Within HSEsol, Ag$_{2}$BaSiTe$_{4}$ (I$\bar{4}$2m) is found to have a calculated energy band gap of 0.59 eV.
La3Si6N11 (P4bm) was studied in DFT-HSE06, where its calculated smallest valence-to-conduction band separation at the same k-point equals 4.28 eV.
Within DFT-r2SCAN, BaBiO2Cl (Cmcm) is found to have a total magnetic moment per atom of 0.00 μB/atom.
B$_{3}$PS$_{3}$ (C222$_{1}$) was studied in DFT-r2SCAN, where its density ρ equals 2.84 g cm⁻³, its formation energy with respect to competing phases equals 90 meV per atom and its E$_{coh}$ equals 4.81 eV/atom.
Within r²SCAN+rVV10, HgSn3SbAs (P21/m) is found to have an atomic volume of 26.4 Å³ per atom.
a SnK$_{2}$S$_{3}$(100) slab (Pnma) was studied in DFT-r2SCAN, where its specific surface energy equals 0.29 J/m^2.
Hf2ZrO6 (P-31m) was studied in DFT-r2SCAN, where its bulk modulus B equals 209 GPa.
Within r²SCAN+U, V$_{4}$In$_{3}$NiO$_{16}$ (P$\bar{1}$) is found to have a density ρ of 4.61 g cm⁻³ and a formation energy with respect to competing phases of 44 meV per atom.
Ge$_{16}$O (Cm) (ISPIN = 1) was studied in DFT-r2SCAN, where its atomic volume equals 22.2 Å³ per atom.
Ba2(PO4)I (Pbcm) was studied in PBE0, where its DFT-PBE0 energy gap E$_{g}$ equals 6.00 eV.
Within r²SCAN+U, Cr$_{7}$YCa$_{7}$SiO$_{32}$ (I222) is found to have a shear modulus of 33 GPa and an elastic modulus of 88 GPa.
K3SbO (Cm) was studied in r²SCAN+rVV10, where its total magnetic moment per atom equals 0.00 μB/atom.
The (105) surface of Cr2Al (I4/mmm) was studied in DFT-r2SCAN, where its specific surface energy equals 2.28 J/m^2.
ZrSrSb (P4/nmm) was studied in r²SCAN+rVV10, where its shear modulus equals 33 GPa and its elastic modulus equals 83 GPa.
Within r²SCAN+rVV10, Y$_{2}$CaSb$_{2}$Te (I4/mmm) is found to have an atomic volume of 30.3 Å³ per atom.
Within DFT-r2SCAN, Y$_{5}$Lu$_{6}$PbO$_{18}$ (Pm) is found to have an enthalpy of formation of -3.55 eV/atom.
Mn2FeGa2Al (Cmmm) was studied in DFT-r2SCAN, where its largest atomic magnetic moment equals 3.32 μB, its μ$_{0M}$ equals 0.00 T, its absolute spin polarisation at the Fermi level equals 0.00 % and its ferromagnetic stabilization energy relative to the lowest competing magnetic order equals -72 meV per magnetic atom.
Li8Cd4InSn2SbTe16 (Pm) was studied in r²SCAN+rVV10, where its enthalpy of formation equals -0.61 eV/atom.
Within r²SCAN+rVV10, Ba2SnTe4 (Pbam) is found to have a calculated energy band gap of 0.00 eV.
PbBa$_{25}$F$_{54}$ (Imm2) was studied in DFT-r2SCAN, where its total magnetic moment per atom equals 0.00 μB/atom.
Ti3W2B4C4 (R-3m) was studied in DFT-PBEsol, where its density ρ equals 8.40 g cm⁻³, its formation energy with respect to competing phases equals 240 meV per atom and its N(E$_{F}$) equals 0.06 per eV per atom.
a TiHgS$_{2}$(0001) slab (R$\bar{3}$m) (alternative slab cut) was studied in DFT-r2SCAN (remark: perhaps lowered by a distortion), where its specific surface energy equals 0.18 J/m^2.
BaSb$_{2}$O$_{6}$ (P$\bar{3}$1m) was studied in DFT-r2SCAN, where its atomic volume equals 15.8 Å³ per atom. Experimentally, BaSb2O6 (P-31m) has a volume of 15.59 Å³/atom (294 K, diffraction).
Within DFT-r2SCAN, a GaFe$_{4}$Mn(010) slab (P$\bar{1}$) is found to have a specific surface energy of 1.98 J/m^2.